Simulation summary

Calculations on FeCo3Ge in R3m with r2SCAN meta-GGA yield a mass density of 8.82 g/cm^3, a signed distance to the hull of all other phases (positive above) of 80 meV/atom, a cohesion energy of 4.63 eV per atom and a D(EF) of 0.55 per eV per atom.

With HSE06 hybrid DFT, we obtain for LiSnF5 in C2/c a calculated smallest direct band-gap energy Eg,dir of 6.89 eV.

Calculations on RbLiCl2 in Cmcm with r2SCAN+rVV10 yield a bulk modulus B0 of 22 GPa.

With r2SCAN meta-GGA, we obtain for the (010) surface of Zn2Sn2AsP3 in C2 a specific surface energy of 0.87 J m⁻².

With r2SCAN meta-GGA, we obtain for the (100) surface of rock-salt zirconium(IV) carbide in Fm-3m a specific surface energy of 1.71 J m⁻². Measurements on ZrC (Fm-3m) find a mean surface energy of 0.9 J/m².

Calculations on Th3TlC2 in P63/mmc with r2SCAN meta-GGA yield a mass density of 10.84 g/cm^3, a signed distance to the hull of all other phases (positive above) of -17 meV/atom, a cohesion energy of 6.27 eV per atom and a D(EF) of 0.71 per eV per atom.

Calculations on CuAl2-type iron digermanide with r2SCAN meta-GGA yield a magnetization M of 0.00 μ_B/atom.

Calculations on ZnAlSbTe in R3m with r2SCAN+rVV10 yield a formation energy per atom of -0.38 eV per atom.

With r2SCAN meta-GGA, we obtain for Ba3Br4Cl2 in P1 a bulk modulus B0 of 31 GPa.

With r2SCAN+U, we obtain for HfTi3O8 in P2/c a formation energy per atom of -3.43 eV per atom.

Calculations on FeCo2Al4 in I4/mmm with r2SCAN meta-GGA yield a maximum local moment m_max of 1.49 μB, a saturation magnetization of 0.028 T and a magnitude of the spin polarization at the Fermi level of 48 %.

With r2SCAN meta-GGA, we obtain for magnesium metasilicate in P-1 a magnetization M of 0.00 μ_B/atom.

Calculations on Fe7Ge in P4/mmm with r2SCAN meta-GGA yield a formation energy per atom of 0.02 eV per atom.

Calculations on Co6Sn2B in Fm-3m with r2SCAN, Reuss's bound at 300 K yield a bulk modulus in the Reuss approximation at T = 300 K from the r2SCAN meta-GGA of 154.4 GPa.

Calculations on HfPtAl in P-62c with r2SCAN meta-GGA yield a magnetization M of 0.00 μ_B/atom.

With r2SCAN+rVV10, we obtain for the (102) surface of Cs2WSe4 in Pnma a specific surface energy of 0.23 J m⁻².

Calculations on CaB2C6 in Fmm2 with r2SCAN meta-GGA yield a bulk modulus B0 of 139 GPa.

Calculations on Ti2ZnGa3 in Cmmm with r2SCAN meta-GGA yield a magnetization M of 0.00 μ_B/atom.

Calculations on V8Mn2Fe in C2/m with r2SCAN meta-GGA yield a mass density of 6.81 g/cm^3, a signed distance to the hull of all other phases (positive above) of 81 meV/atom, a cohesion energy of 4.44 eV per atom and a D(EF) of 0.80 per eV per atom.

Calculations on the (201) surface of Hf5Co in Cmcm (no spin) with r2SCAN meta-GGA yield a specific surface energy of 1.96 J m⁻².

Calculations on spinel copper cobalt sulfide with r2SCAN+rVV10 yield a bulk modulus B0 of 129 GPa.

With derived from AFQMC on cohesion (with the RPA's size correction), we obtain for NaCl-type baria an electron correlation contribution to the cohesive energy of 2.05 eV per atom.

Calculations on K2Ni3F8 in C2/m with r2SCAN meta-GGA yield a mass density of 3.52 g/cm^3, a signed distance to the hull of all other phases (positive above) of 62 meV/atom and a cohesion energy of 4.24 eV per atom.

Calculations on Tm2Ni3In5 in Cmc21 with r2SCAN meta-GGA (remark: 4f moments left out) yield a magnetization M of 0.00 μ_B/atom.

With HSE06 hybrid DFT, we obtain for BaSrS2 in P4/mmm a cell volume per atom of 30.4 Å³ per atom.

Calculations on ScAsTe in Pnma with r2SCAN+D4 yield a cell volume per atom of 22.2 Å³ per atom.

Calculations on BaAg2O2 in I41/amd with r2SCAN meta-GGA yield a modulus of elasticity in shear of 21 GPa and a modulus of elasticity in tension of 57 GPa.

Calculations on the (110) surface of K2NiF4-type distrontium stannate in I4/mmm with r2SCAN meta-GGA yield a specific surface energy of 1.07 J m⁻².

With r2SCAN meta-GGA, we obtain for pyrochlore indium digermanate a cell volume per atom of 10.5 Å³ per atom. Experiment gives In2Ge2O7 (C2/m) a volume of 12.73 Å³/atom (300 K, diffraction).

Calculations on CsDy2Ag3Te5 in Cmcm with r2SCAN+rVV10 yield a mass density of 6.97 g/cm^3 and a signed distance to the hull of all other phases (positive above) of -16 meV/atom.

With r2SCAN meta-GGA, we obtain for the (111) surface of Ta4NiGa in P4/nbm (non-spin-polarized) a specific surface energy of 2.78 J m⁻².

Calculations on Fe3Al2Si3 in P-1 with HSE06 hybrid DFT yield a calculated band-gap energy of 1.00 eV. When it is measured, the band gap is 0.18 eV (polycrystal, Arrhenius plot of resistivity).